First-principles data

According to PBEsol, ZnSe in P6_3mc (-0.8% axial strain in the [11-20] direction) (remark: without LO-TO splitting) has a highest zone-center phonon of 246 cm⁻¹. When unstrained ZnSe (zincblende, F-43m) is measured, the highest zone-centre phonon is 207 cm⁻¹ (Raman scattering).
According to EAM (force field), Ti2FeCu9 in P4/mmm (remark: without LO-TO splitting) has a highest zone-center phonon of 291 cm⁻¹.